Computed values

* Sc2NaCuO4 in R-3m, #166, 2/2 SL: SevenNet-l3i5 (machine-learned potential) volume 13.8 Å3/atom
* AgCuAl2 in Cm, #8: r2SCAN meta-GGA volume 14.9 Å3/atom
* BaCu2GeSe4 in I222, #23: rev-vdW-DF2 volume 26.5 Å3/atom
* Ba2LiCu in P4/mmm, #123: MS1 volume 35.8 Å3/atom
* MgZn3Se2Te2 in P3m1, #156: GGA-PBEsol volume 26.3 Å3/atom
* Cs2MgSiTe4 in I-42m, #121: TPSS volume 39.1 Å3/atom
* magnesium cyanamide in R-3m, #166, uniaxially strained by +1% along [0001]: GGA-PBEsol volume 10.9 Å3/atom
* NaLiAg2HfS4 in P-42m, #111: rev-vdW-DF2 volume 25.0 Å3/atom
* Cu2HgGeSe2Te2 in Fmm2, #42, -1.6% isotropic strain within the (010) plane: r2SCAN meta-GGA volume 25.4 Å3/atom
* WPdSi2 in P4/mmm, #123: r2SCAN meta-GGA volume 14.0 Å3/atom
* Sr4NiPtCu2P4 in Imm2, #44: r2SCAN-L volume 20.9 Å3/atom
* rhombohedral boron nitride, +1% isotropic strain within the (0001) plane: r2SCAN+rVV10 volume 8.9 Å3/atom; vs measured: unstrained BN (F-43m): volume 5.91 Å³/atom (diffraction)